Calculated properties

When MgZn3SSe3 (space group Cm, monoclinic) is calculated with r2SCAN meta-GGA, the V/N is 22.7 Å3/atom.
We ran r2SCAN meta-GGA on GdAlO3 (space group R-3c, rhombohedral) and found that its V/N is 10.3 Å3/atom. When GdAlO3 (Pnma) is measured, the volume is 10.38 Å³/atom (295 K, diffraction).
When Sr2Nb2O7 (space group C2/m, monoclinic) is calculated with DFT (PBEsol), the V/N is 17.6 Å3/atom. Measurements on Sr2Nb2O7 (Cmc21) find a volume of 13.58 Å³/atom (diffraction).
When Heusler Rh2CuSn (space group Fm-3m) is calculated with DFT (PBEsol), the V/N is 14.4 Å3/atom. In the lab, Rh2CuSn (Fm-3m) shows a volume of 14.51 Å³/atom (diffraction).
When Ga4TeSeS2 (space group Cm, monoclinic) (+1% biaxial strain in the (100) plane) is calculated with PET-OMAD-S+D3(BJ) (machine-learned potential), the V/N is 23.6 Å3/atom.
When RhPdO2 (space group R-3m, rhombohedral) (-1% uniaxial strain along [11-20]) is calculated with PET-OMat-S (machine-learned potential), the V/N is 12.3 Å3/atom.
When Cu2HgSnS4 (space group I-42m) (-2% uniaxial strain along [110]) is calculated with r2SCAN meta-GGA, the V/N is 21.2 Å3/atom.
When InSb3SSe5 (space group Cm, monoclinic) is calculated with rVV10, the V/N is 27.4 Å3/atom.
When In3BN3P (space group P3m1) (+1% biaxial strain in the (11-20) plane) is calculated with AM05, the V/N is 14.9 Å3/atom.
When delafossite LaCuO2 is calculated with r2SCAN meta-GGA, the V/N is 18.1 Å3/atom. In the lab, it shows a volume of 18.10 Å³/atom (diffraction).
We ran MACE-MPA-0 (machine-learned potential) on CoRh (space group Amm2) and found that its V/N is 12.8 Å3/atom.
We ran r²SCANh on Ba3As2P4N8O6 (space group P-1, triclinic) and found that its V/N is 13.6 Å3/atom.
We ran TPSS on TaSi (space group Pnma, orthorhombic) and found that its V/N is 15.2 Å3/atom.
We ran r²SCAN+D3(BJ)-ATM on LaSeF (space group Cmcm, orthorhombic) and found that its V/N is 26.4 Å3/atom.
When Mn2CoGa (space group F-43m) (+2.4% biaxial strain in the (111) plane) is calculated with r2SCAN meta-GGA, the V/N is 13.3 Å3/atom.
When SiO2 (space group P21/c) (-0.75% biaxial strain in the (100) plane) is calculated with r2SCAN meta-GGA, the V/N is 14.3 Å3/atom. Experiment gives unstrained SiO2 (P3221) a volume of 12.56 Å³/atom (diffraction).
When LiBSe2 (space group I-42d, tetragonal) is calculated with DFT (PBEsol), the V/N is 17.4 Å3/atom.
We ran CHGNet 0.3.0 (machine-learned potential) on AlBN2 (space group R3m) (+1.6% uniaxial strain along [0001]) and found that its V/N is 8.2 Å3/atom.
We ran DFT (PBEsol) on Y2LuAlO6 (space group R-3, rhombohedral) (+2% biaxial strain in the (10-10) plane) and found that its V/N is 12.4 Å3/atom.
When Pb4MgS5 (space group R-3m, rhombohedral) (at 2 GPa) is calculated with HISS, the V/N is 23.8 Å3/atom.
We ran DFT-LDA on C3Si4Ge7 (space group R3m, rhombohedral) and found that its V/N is 16.5 Å3/atom.
When MgCdTe2 (space group P-4m2, tetragonal) (-1.5% biaxial strain in the (001) plane) is calculated with DFT (PBEsol), the V/N is 33.5 Å3/atom.
When LiCa2AgF6 (space group R3, rhombohedral) is calculated with PBEsol+D3(BJ), the V/N is 13.6 Å3/atom.
When Ge2Sn (space group I-4m2, tetragonal) is calculated with GFN1-xTB (tight binding), the V/N is 26.8 Å3/atom.
We ran DFT-LDA on K3AgZn2Se4 (space group Cm, monoclinic) and found that its V/N is 25.4 Å3/atom.
We ran r²SCAN+SOC on wolframite InTaO4 (space group P2/c) (+0.5% uniaxial strain along [010]) and found that its V/N is 12.1 Å3/atom. In the lab, unstrained InTaO4 (P2/c) shows a volume of 11.98 Å³/atom (diffraction).
We ran r2SCAN meta-GGA on MgHfPd2 (space group Fm-3m, cubic) and found that its V/N is 17.0 Å3/atom.
We ran DFT (PBEsol) on LiAgTe (space group P-6m2, hexagonal) and found that its V/N is 25.2 Å3/atom.
We ran HSE06 hybrid DFT on Al3BNP3 (space group Cm, monoclinic) and found that its V/N is 15.5 Å3/atom.
We ran DFT-LDA on NiS (space group Fm-3m) and found that its V/N is 12.3 Å3/atom. Experiment gives NiS (R3m) a volume of 14.02 Å³/atom (diffraction).
We ran OFR2 on In3PSb2 (space group I-4m2, tetragonal) and found that its V/N is 31.3 Å3/atom.
When ScSF (space group Pnma, orthorhombic) is calculated with HSE06 hybrid DFT, the V/N is 16.2 Å3/atom.